ordered Sc0.75Ga0.25N (C2/m, #12) by HSE06 => computed band-gap energy 1.64 eV
3R-tungsten disulfide, ε_biax = -3.6% in the (0001) plane by vdW-DF-C09 => computed band-gap energy 0.99 eV; vs experiment: unstrained WS2 (3R, R3m): optical gap = 2.07 eV
rock-salt tin(II) telluride, uniaxial strain ∥ [110]: +0.8% by B3PW91 (remark: doubtful: the run may have ended in a false, metastable or unconverged electronic or spin state) => computed band-gap energy 0.00 eV; vs experiment: unstrained SnTe (NaCl type, Fm-3m): band gap = 0.18 eV (300 K)
ZrSnS3Se (P3m1), at 6 GPa by GW (G₀W₀@PBE) => computed band-gap energy 0.70 eV
O3-type NaCrS2 (R-3m) by r²SCAN => computed band-gap energy 1.78 eV
cesium strontium bromide (P1, #1), under an applied pressure of 4 GPa by PBE => computed band-gap energy 4.55 eV
HfZrTi2S8 (Pm, #6) by PBEsol => computed band-gap energy 0.42 eV
MgCdZnO3 (Cm), +3% uniaxial strain along [001] by HSE06@PBE => computed band-gap energy 2.38 eV
RbBe2BO3F2 (R32, #155) by mBJ => computed band-gap energy 9.89 eV; vs experiment: optical gap = 8.18 eV (UV absorption edge)
PZO (Amm2, #38) by WC => computed band-gap energy 2.59 eV
LuRe2SiC (Cmcm, #63) by r2SCAN+rVV10 => computed band-gap energy 0.00 eV
SnSi2 (I-4m2, #119) by HSE06 => computed band-gap energy 0.89 eV
ordered Hf0.25Ti0.75Si2 (Imm2, #44), +3% [001]/[010] shear strain by PBE => computed band-gap energy 0.00 eV
Ti3Ta2Al11 (P4mm, #99), +3.6% uniaxial deformation along [100], cell otherwise fixed by PBEsol => computed band-gap energy 0.00 eV
AlBAs2 (I212121, #24), uniaxial strain ∥ [001]: -3% by HSE06@PBE => computed band-gap energy 1.21 eV
WGeSi (I4mm, #107), ε_biax = -3% in the (001) plane by SCAN => computed band-gap energy 0.00 eV
ferruccite (sodium fluoroborate), ε_biax = -1% in the (001) plane by r²SCAN => computed band-gap energy 8.81 eV
Ti2InN (P63/mmc) by PW91 => computed band-gap energy 0.00 eV; vs experiment: band gap = 0 eV (Cr2AlC type, a metal, no gap)
ordered Ba0.25Ca0.75O (C2/m, #12), ε_biax = -2.25% in the (010) plane by PBE => computed band-gap energy 2.84 eV
La2YAlO6 (R-3, #148), lattice fixed to that of La2ScAlO6 by HSE06 => computed band-gap energy 6.46 eV
rutile magnesium fluoride, ε_biax = -1.5% in the (001) plane by PBEsol => computed band-gap energy 6.79 eV; vs experiment: unstrained MgF2 (P42/mnm): band gap = 12.2 eV
Li2BiNbO6 (R3) by r²SCAN => computed band-gap energy 1.64 eV
Ta3VS8 (P3m1, #156) by HSE06 => computed band-gap energy 0.00 eV
MgBi2SnO6 (Cm), at 7.5 GPa by HSE06 (remark: doubtful: the step to a band edge, which was taken from another method's bands, may not hold here) => computed band-gap energy 4.01 eV